Calculated properties

W2MoTeS3Se2, sheet by DFT-PBEsol (remark: doubtful) -> conduction-band effective mass 0.62 m₀
trigonal In₂BPSb₂ (space group P3m1), (112̄0)-oriented surface, 8.4 Å film by DFT-PBEsol -> CBM depth below vacuum 4.31 eV
tetragonal Mo₃W₄ (space group I4/mmm), (110)-oriented surface, 4.4 Å film by DFT-PBEsol -> E_surf 3.25 J/m^2
cubic GaLa₃Br₃ (space group Pm3̄m) by PET-OMAD-S (machine-learned potential) -> average volume per atom 31.8 Å^3/atom; vs experiment: volume 32.03 Å³/atom (diffraction)
tetragonal HgPt₂Fe (space group P4/mmm) by DFT (LDA) (remark: doubtful: it includes the strain energy of another functional's geometry) -> E_form -0.14 eV/atom
pyrite-type PdAs₂, (001)-oriented surface, 6.1 Å film by DFT-PBE -> E_surf 0.66 J/m^2
orthorhombic NiSi₂ (space group Immm), As substitutional on Si (As(Si)), under +2% of biaxial strain in the (110) plane, 1 in 16 by DFT (LDA) -> mean density of states in a window of roughly ±0.4 eV centred on EF 0.294 states/eV per atom
Ga3PAs2 (space group Imm2), (010) surface, 18.0 Å film by DFT (LDA) -> CBM depth below vacuum 4.38 eV
trigonal Al₂GaAs₂P (space group P3m1), (112̄0)-oriented surface, 5.9 Å film by DFT-r2SCAN -> CBM depth below vacuum 4.92 eV
tetragonal Ti₂PbBaO₆ (space group I4mm) by DFT-PBEsol -> unit-cell edge length a 5.551 Å, c 8.218 Å
cubic GaAl₃P₄ (space group P4̄3m), neutral Al on the P site (Al(P)), 32-atom cell by DFT-PBE -> mean outward NN displacement Δr around the defect 0.155 Å, maximum host-atom displacement 0.182 Å
AgTaS3 (space group Cmcm), neutral S vacancy (10-fold site), 30-atom cell, from the pure elements by PET-OMat-S (machine-learned potential) -> formation energy E_f 1.05 eV
monoclinic MnMgK₂F₆ (space group C2/m), (110)-oriented surface, 6.2 Å film by DFT-PBE (remark: doubtful: the cells may differ in a second way, such as a distortion that only some of them made, so their differences needn't come from the stated change) -> E_surf 0.31 J/m^2
rhombohedral FeCrO₃ (space group R3̄), neutral Fe on the Cr site (Fe(Cr)), 40-atom cell by DFT-PBE (remark: doubtful: the cell isn't fully relaxed) -> cell spin magnetic moment 14 μB, largest on-site spin moment 3.769 μB
monoclinic Te₂Se (space group C2), Bi substitutional on Se (Bi(Se)), 1 in 8 by DFT-PBEsol -> energy of substitution 0.25 eV
rutile-type OsO₂, (001)-oriented surface, 9.6 Å film by PW91 -> mean density of states in a window of roughly ±0.2 eV centred on EF 0.402 states/eV per atom
tetragonal La₂Sb₂TeS (space group P4/nmm), Se substitutional on S (Se(S)), 1 in 4 by DFT-PBE -> unit-cell edge length a 4.302 Å, c 19.01 Å, mean distance between the dopant and its 5 nearest neighbours 3.073 Å, lattice volume change on a per-atom basis 0.753 %
monoclinic AlGa₂InAs₄ (space group Pm), neutral Ga on the Al site (Ga(Al)), 32-atom cell, from the pure elements by DFT-PBE (remark: doubtful) -> formation energy E_f 0.28 eV
trigonal PbGe₂SeTe₂ (space group P3m1), neutral Se on the Te site (Se(Te)) (6-fold site), 24-atom cell by DFT-r2SCAN -> mean outward NN displacement Δr around the defect -0.069 Å, maximum host-atom displacement 0.133 Å
orthorhombic MoWSi₄ (space group Imma), Mn substitutional on W (Mn(W)), 16.7% Mn by DFT-r2SCAN -> mean density of states in a window of roughly ±0.4 eV centred on EF 0.126 states/eV per atom
NaCl-type TlI, (110)-oriented surface, 15.1 Å film by DFT-PBE -> nearest-neighbor distance averaged over all atoms 3.408 Å, distance between the top and bottom atomic planes of the slab 12.42 Å, separation of the closest pair of atoms 3.371 Å
tetragonal Ga₃As₂Sb (space group I4̄m2), (100)-oriented surface, 4.2 Å film by DFT-PBE -> CBM depth below vacuum 3.93 eV
orthorhombic Al₄PAs₃ (space group Pmm2), neutral Al on the P site (Al(P)), under -2.4% of biaxial strain in the (001) plane, 32-atom cell, from the pure elements by DFT-PBE (remark: doubtful: it includes the strain energy of another functional's geometry) -> formation energy E_f 4.38 eV
CrTa₃Se₈, two-dimensional crystal by DFT (LDA) -> work function φ 5.01 eV